Simulation summary

Within revM11, Cu2HgSiSSe3 [Cm] is found to have a calculated energy band gap of 5.5 eV.
Within HSE06, CaMgSb [#139] is found to have a wavenumber of the lowest-lying optical phonon at the Brillouin zone centre (negative if imaginary) of 74.72 1/cm.
Within PET-MAD-S 1.6 (machine-learned potential), F₈Li₆Sr [#148] is found to have a wavenumber of the lowest-lying optical phonon at the Brillouin zone centre (negative if imaginary) of 132.2 1/cm.
Co2AlGe2 [P-3m1] was studied in PET-OMat-S (machine-learned potential), where its elastic constant C44 equals 56.58 GPa, its isotropic Poisson ratio (VRH) equals 0.298, its polycrystalline longitudinal sound velocity equals 5.698 km s⁻¹, its vt (polycrystal) equals 3.058 km s⁻¹ and its elastic-constant Debye temperature TD equals 425.0 K.
Pd₂Tl₃ [#164] was studied in PET-OMat-S (machine-learned potential), where its incompressibility equals 62 GPa.
Within BEEF-vdW, Hg2Br3I [Cm] is found to have a ΔEf of -0.6 eV/atom.
Ga3B2As4Sb [R3m] was studied in PBEsol, where its atomic volume equals 20 Å³ per atom.
Within r2SCAN+rVV10, ZrSi3C4 [R3m] is found to have a me* of 0.60 m_e.
ε-iron (-0.75% biaxial strain in the (11-20) plane) was studied in HSE06, where its atomic volume equals 10 Å³ per atom. In the lab, unstrained Fe (Im-3m) shows a volume of 11.76 Å³/atom (298 K, diffraction).
Within PBEsol+DMFT, Ba2Fe2Rh2BiAs3 [C2] is found to have a largest long-lived d-shell local moment in the paramagnetic state of 0.651 Bohr magnetons, a largest instantaneous d-shell magnetic moment of 1.950 Bohr magnetons and a quasiparticle mass renormalisation of 1.441.
Within SevenNet-0 (machine-learned potential), CuLa₂LiO₂S₂ [#115] (+1.6% biaxial strain in the (100) plane, other dimensions held) is found to have an E_strained − E_unstrained of 4.564 meV per atom and a mean in-plane stress σ∥ (positive = tensile) of 2.541 GPa.
Within MACE-MPA-0 (machine-learned potential), Mg₄O₈SnZr [#10] is found to have an atomic volume of 12 Å³ per atom.